formula  space group  case  theory  remark  result  expt.
double perovskite La2CoPtO6  -  -  r2SCAN+rVV10  -  largest atomic spin magnetic moment 2.550 μB  ordered moment = 2.8 μB (monoclinic double perovskite, for Co, 12 K, neutron powder diffraction)
Ga5PAs2Sb2  #8  (010) face, film 8.2 angstroms in thickness  HSE  -  calculated lowest direct band-gap energy E_dir 1.516 eV  -
Ir2Co5  C2/m  -  MACE-MPA-0 (machine-learned potential)  -  K_0 228 GPa  -
MgCuP  #189  (10-10) face, film 5.4 angstroms in thickness  r2SCAN+rVV10  doubtful  DOS near E_F (about ±0.2 eV) 0.262 states/eV per atom  -
Ru2PtGa3  #123  neutral missing gallium atom (next to 6 Ga, 4 Pt and 4 Ru), periodic cell with 24 atoms  PBEsol+DMFT  -  largest long-lived d-shell local moment in the paramagnetic state 0.197 μB; max. instantaneous d moment 1.474 μB  -
Mg2Pd4In3  #164  -  GGA-PBEsol  -  lowest optical phonon frequency at Γ (imaginary shown as negative) 49.11 cm⁻¹  -
Nb6FeAs2  #189  -  r²SCAN  -  DOS near E_F (about ±0.2 eV) 0.691 states/eV per atom  -
chalcopyrite CdSnP2  -  -  optB88-vdW  -  K_0 56 GPa  -
Ge11Si  #157  neutral lithium in an interstitial position, supercell of 72 atoms, under germanium-rich conditions  HSE  doubtful: it includes the strain energy of another functional's geometry  formation energy E_f 0.39 eV  -
Ag4Cd8Tl4S15Cl  Cm  -  LDA  doubtful  largest atomic spin magnetic moment 0.020 μB  -
Ca2SCl2  P-3m1  -  PBEsol+D3  -  calculated energy gap 3.50 eV  -
VMo8  I4/mmm  neutral Mo vacancy (next to 8 Mo), 27-atom cell, Mo-rich  r²SCAN  -  formation energy E_f 3.35 eV  -
Nb4W3Mo4  #12  (110) face, film 4.4 angstroms in thickness  GGA-PBEsol  -  DOS near E_F (about ±0.2 eV) 1.169 states/eV per atom  -
Li4AlGa3Se8  #119  -  LDA  doubtful: it includes the strain energy of another functional's geometry  energy of mixing ΔE_mix (reference states: LiGaSe2 and LiAlSe2, both in space group P-4m2) 0.382 meV per atom  -
rhombohedral BaBiO3  R-3  Zr substituting for Ba, 1 in 8  rev-vdW-DF2  doubtful: it includes the strain energy of another functional's geometry  substitution energy E_sub -1.95 eV  -
Bi5SbTe8S  #8  -  r2SCAN+D4  -  effective mass of electrons 0.16 m0  -